Computed values

DFT-r2SCAN run on BiO3Tm(10-1) (C2/c, no. 15) finished: surface energy = 0.86 J/m^2
PET-OMat, by classical dynamics run on Al6Ni5O14 (C2/m, no. 12), temperature: 1600 finished: average coefficient of linear thermal expansion between 300 K and 1600 K from MD simulations using a universal machine-learning potential = 12.8 10⁻⁶/K
DFT-r2SCAN run on orthorhombic perovskite O3RhSr(100) finished: surface energy = 1.24 J/m^2
r2SCANh run on wurtzite FLi (P6_3mc, no. 186) finished: net spin moment = 0.00 μB/atom
evGW0 run on BeGeN2 (P-42c, no. 112) finished: calculated VBM–CBM gap = 5.18 eV; vs expt.: BeGeN2 (Pmc21): band gap = 4.9 eV (powder, diffuse reflectance)
r2SCAN+rVV10 run on 2H-MoS2 (P6_3/mmc, no. 194) finished: net spin moment = 0.00 μB/atom
r2SCAN+rVV10, from the Fermi surface run on Fr4Pd (Cmcm) finished: mean intraband plasma frequency = 2.17 eV
DFT-r2SCAN run on Li3CdGeP3 (Cc) finished: compression modulus = 49 GPa
Boltzmann equation in r2SCAN+U run on Cu2GaO4Rh (P-3m1, no. 164), temperature: 300 finished: average lattice thermal conductivity at 300 K (r2SCAN+U) = 34.6 W/(m·K), r2SCAN+U BTE phonon thermal conductivity κph in the direction of poorest heat conduction at 300 K = 30.91 W/(m·K), κL,max/κL,min at 300 K from the r²SCAN+U phonon BTE = 1.36, average phonon linewidth-to-frequency ratio at 300 K from the Boltzmann transport equation with r2SCAN+U = 1.43 %, proportion of κ_lat due to intermode phonon tunnelling at 300 K (Boltzmann transport, r²SCAN+U) = 0.52 %
r2SCAN+rVV10 run on Bi3Te6Y(0001) (R-3m, no. 166) finished: surface energy = 0.14 J/m^2
r2SCAN+rVV10 run on BNSe2Sn2 (P2_1, no. 4), temperature: 200 finished: largest principal value of the r2SCAN BTE lattice thermal conductivity tensor at 200 K = 10.61 W/(m·K), isotopically pure average lattice thermal conductivity at 200 K (r2SCAN, BTE) = 8.20 W/(m·K), fractional four-phonon contribution to the inverse lifetime of heat-carrying phonons at 200 K from Boltzmann transport theory at the r2SCAN level = 9.3 %, phonon MFP at 50% of cumulative κL at 200 K from the Boltzmann transport equation with r2SCAN = 28.0 nm
perturbation theory (r2SCAN) run on S2Sc2Te (Immm, no. 71), temperature: 300, bands: hse06, carriers: electrons, doping: 19 finished: electronic dielectric constant supplied to AMSET = 8.9
r2SCAN+rVV10 run on 1T-NbS2 finished: charge-current spin polarization Pj (majority spin positive) = 0.00 %, √⟨v_F²⟩ = 4.77 10⁵ m/s, smallest principal plasma frequency = 2.03 eV, ρλ = 12.6 10⁻¹⁶ Ω m², ρλ figure of merit along the optimum axis = 9.1 10⁻¹⁶ Ω m², ρ0λ along the worst transport axis = 51.6 10⁻¹⁶ Ω m²
DFT-r2SCAN run on Ca2GeN2 (P42/mbc) finished: ρ = 3.85 g/cm^3, energy relative to competing phases = -40 meV per atom, cohesive energy = 4.49 eV/atom, N(EF) = 0.06 per eV per atom
optB86b-vdW run on Ge3SiS8 (P-4) finished: ρ = 3.01 g/cm^3, energy relative to competing phases = 0 meV per atom
r2SCAN+U run on Nb2O4V (Cm, no. 8) finished: net spin moment = 0.00 μB/atom
DFT-HSE06 run on AsBrCd2 (Pmc2_1, no. 26) finished: calculated direct band gap = 1.73 eV
DFT-r2SCAN run on Sc2NS (P63/mmc) finished: compression modulus = 149 GPa
DFT-r2SCAN run on BCNiSm (P4/nmm, no. 129) finished: enthalpy of formation = -0.53 eV/atom
full matrix elements in PBEsol, on HSE06's bands run on Rb2Sn2O3 (I213), carriers: holes finished: μp (full-matrix-element calculation) = 120 cm2/V·s
a fit to the RPA's screening (on r2SCAN's bands) run on SrMg5P4 (P-3m1) finished: screening wave vector = 1.18 Å⁻¹
DFT-r2SCAN run on Al2C4N8NaRb (P2_12_12, no. 18) finished: enthalpy of formation = -0.57 eV/atom
Boltzmann equation in PET-MAD, on a structure that the potential relaxed and DFT didn't run on AgAs6LiSi3Sn2 (I222, no. 23), temperature: 300 finished: MLIP-BTE ⟨κ_lat⟩ at 300 K = 1.44 W/(m·K), largest principal value of the lattice thermal conductivity tensor at 300 K (machine learning interatomic potential, phonon BTE) = 1.57 W/(m·K), smallest principal value of the MLIP-based BTE lattice thermal conductivity tensor at 300 K = 1.27 W/(m·K), κph anisotropy ratio (max/min, 300 K, MLFF + BTE) = 1.24, direction-averaged LTC in the isotopically pure limit at 300 K (MLP-based phonon BTE) = 1.46 W/(m·K), MLIP-predicted mean relative line width of the phonon modes at 300 K from the Peierls-Boltzmann equation = 1.59 %
DFT-HSE06 run on KNaSb2Se4 (P1, no. 1) finished: calculated VBM–CBM gap = 1.69 eV
r2SCAN+rVV10 run on CdIn(11-20) (P6_3/mmc, no. 194) finished: surface energy = 0.58 J/m^2
DFT-HSE06 run on As2S2Se (P2_1/c, no. 14) finished: calculated direct band gap = 2.62 eV, bandgap calculated with spin–orbit coupling (SOC) = 2.46 eV; vs expt.: As2S2Se (amorphous): optical gap = 1.79 eV (298 K, photon energy where absorption coefficient is about 8 cm-1, optical transmission)
DFT-r2SCAN run on CaGaInO4 (Pnma, no. 62) finished: net spin moment = 0.00 μB/atom
DFT-r2SCAN run on BiIn2Te (P4/mmm, no. 123) finished: net spin moment = 0.00 μB/atom
Boltzmann equation in PET-OMat, on a structure that the potential relaxed and DFT didn't run on BiNi3O8Rb2 (P-1, no. 2), temperature: 300 finished: MLIP-BTE ⟨κ_lat⟩ at 300 K = 1.49 W/(m·K), direction-averaged LTC in the isotopically pure limit at 300 K (MLP-based phonon BTE) = 1.49 W/(m·K), MLIP-predicted mean relative line width of the phonon modes at 300 K from the Peierls-Boltzmann equation = 2.60 %, coherence fraction κC/κL at 300 K (MLIP, BTE) = 22.00 %, Γ_4ph/Γ_total of heat-carrying modes (300 K, BTE, ML potential) = 6.0 %, mean free path above which phonons carry half of the heat at 300 K (Boltzmann transport, machine-learned potential) = 8.0 nm
DFT-r2SCAN run on Na3Sc2V3O12 (Ia-3d) finished: atomic volume = 12.4 A^3/atom
DFT-r2SCAN run on Al2AuRbTe4 (P2/m, no. 10) finished: atomic volume = 40.9 A^3/atom
DFT-r2SCAN run on Ca2Cu3Mg2Zn12 (R-3m, no. 166) finished: modulus of rigidity (G) = 46 GPa, modulus of elasticity in tension = 117 GPa